DFT results

NaMoCl6 (sodium molybdenum chloride) (R-3, no. 148) by DFT-PBEsol → lattice constant a 6.306 Å, lattice constant c 17.29 Å, density 2.774 g/cm³, mean distance to the nearest neighbour 2.384 Å
HfPtSi (F-43m), -2% uniaxial strain along [001] by SCAN → theoretical smallest direct gap 2.365 eV
Ta-Pt compound TaPt (P4/nmm, no. 129), ε_biax = +3% in the (100) plane, all other strains zero by PBEsol+SOC → density of states within about 0.2 eV of the Fermi level 0.495 states/eV per atom, mean Fermi velocity 5.347 10⁵ m/s
Al4N3P (P3m1) by OFR2 → density of states within about 0.2 eV of the Fermi level 0.046 states/eV per atom
In1 P1 S3 (Immm, no. 71) by DFT-PBEsol → transverse speed of sound in a polycrystal 1.898 km/s, elastic Debye temperature 221.5 K
Sr2CuO3 (Immm), +1% biaxial strain in the (010) plane by DFT-r2SCAN → volume 14.7 Å³/atom; vs expt.: unstrained Sr2CuO3 (Immm): volume = 14.54 Å³/atom (diffraction)
Ti-Ru-Ni-Zn compound TiRuNiZn (Pmmm, no. 47) by DFT-PBEsol → bulk modulus 202 GPa
Bi2 Br2 Ca1 Cd1 S4 (C2/m, no. 12) by DFT-PBEsol (remark: doubtful) → mean electron mass 0.37 m_e
Li2MgBr4 (Cmmm), +0.75% shear strain between [100] and [001] by MACE-MPA-0 (machine-learned potential) (remark: without LO-TO splitting) → top optical phonon 328 cm-1
S1 Se1 Sr2 (P4/mmm, no. 123) by WC → theoretical smallest direct gap 2.232 eV
S1 Se3 Te2 Y4 (C2, no. 5) by DFT-HSE06 → volume 31.6 Å³/atom
Pd-Pt-Ag compound Pd4PtAg4 (I4/mmm, no. 139), uniaxial strain ε = +2% along [001] by PET-OMat-S (machine-learned potential) → energy relative to the unstrained cell 1.380 meV/atom, uniaxial stress, positive in tension 1.406 GPa
La2 P1 Se1 (P4/mmm, no. 123), cell parameters taken from La2AsSe by DFT-PBEsol → density of states within about 0.2 eV of the Fermi level 0.400 states/eV per atom, mean Fermi velocity 6.435 10⁵ m/s, Drude plasma energy (mean over directions) 4.073 eV, Drude plasma energy (in the basal plane) 4.054 eV, Drude plasma energy (along c) 4.112 eV, resistivity times mean free path, ρλ (mean over directions) 20.19 10⁻¹⁶ Ω m²
BaAuGe3 (barium gold germanide) (I4mm, no. 107) by DFT-HSE06 → density of states within about 0.4 eV of the Fermi level 0.206 states/eV per atom
MgRh2NiC (magnesium rhodium nickel carbide) (P4/mmm, no. 123), under biaxial strain of -1.6% in the (110) plane by DFT-r2SCAN → lowest optical phonon at the zone centre (negative if imaginary) 51.89 cm⁻¹
MgCrO2 (magnesium chromium oxide) (P4/mmm, no. 123) by BLYP (remark: not the ground state) → density of states within about 0.2 eV of the Fermi level 0.287 states/eV per atom, mean Fermi velocity 4.266 10⁵ m/s, spin polarisation near the Fermi level 56.85 %, largest spin moment on one atom 3.499 μB
As2 N1 Sr4 (I4/mmm, no. 139), cell parameters taken from Sr4Au2N by mTASK → density of states within about 0.2 eV of the Fermi level 0.719 states/eV per atom
Rh-Au compound RhAu (I4_1/amd, no. 141) by vdW-DF → density of states within about 0.2 eV of the Fermi level 1.065 states/eV per atom, mean Fermi velocity 2.939 10⁵ m/s, spin polarisation near the Fermi level -42.30 %, largest spin moment on one atom 0.919 μB
MgPb2SnS4 (magnesium lead tin sulfide) (P2/m, no. 10), uniaxial strain ε = +2.4% along [100] by HISS → volume 23.9 Å³/atom
KInCl3 (R3) by DFT-PBEsol → volume 30.8 Å³/atom
Al3 As2 In1 Sb2 (Pm, no. 6) by PET-OMAD-S (machine-learned potential) → shear modulus (Hill average) 27.08 GPa, Young's modulus (Hill average) 69.86 GPa, highest zone-centre vibration of the computed cell 344.9 cm⁻¹, Poisson's ratio (Hill average) 0.290, Vickers hardness (empirical estimate) 4.089 GPa, longitudinal speed of sound in a polycrystal 4.503 km/s
Fr2CuAgTiS4 (C222), -2% uniaxial strain along [010] by DFT-r2SCAN → longest distance from S to its first shell of neighbours 2.586 Å
Cu2GeS2Te (Imm2), -1% uniaxial strain along [010] by SevenNet-l3i5 (machine-learned potential) (remark: without LO-TO splitting) → top optical phonon 325 cm-1
O (oxygen) (Cmcm, no. 63) by HSE06+D3 → theoretical smallest direct gap 2.274 eV
Ge2ClF5 (I4mm) by GW (G0W0@r2SCAN) → theoretical band gap 5.51 eV
TiNb2C2 (titanium niobium carbide) (Immm, no. 71) by PET-MAD-S 1.6 (machine-learned potential) → bulk modulus 195 GPa
La-Rh-Zn compound LaRh2Zn3 (P6/mmm, no. 191) by DFT-PBEsol → elastic constant C33 222.0 GPa, elastic constant C44 55.98 GPa, Poisson's ratio (Hill average) 0.357, longitudinal speed of sound in a polycrystal 4.459 km/s, transverse speed of sound in a polycrystal 2.100 km/s, elastic Debye temperature 273.6 K
BeMg3Te4 (I-42m) by DFT-PBEsol → elastic Debye temperature 210.0 K
Hf2SnTiO8 (Cmm2) by DFT-PBEsol (remark: without LO-TO splitting) → top optical phonon 778 cm-1
Bi3 In6 Se1 Te2 (C2/m, no. 12) by DFT-r2SCAN → density of states within about 0.4 eV of the Fermi level 0.371 states/eV per atom, highest zone-centre vibration of the computed cell 125.9 cm⁻¹
hexagonal cadmium telluride, uniaxially strained by +1% along [0001], zero transverse strain by bond-order (force field) → lowest optical phonon at the zone centre (negative if imaginary) 46.63 cm⁻¹
Y4HfZrN6 (yttrium hafnium zirconium nitride) (C2/m, no. 12), under biaxial strain of -2.4% in the (001) plane by r2SCAN+SOC → theoretical band gap 0.00 eV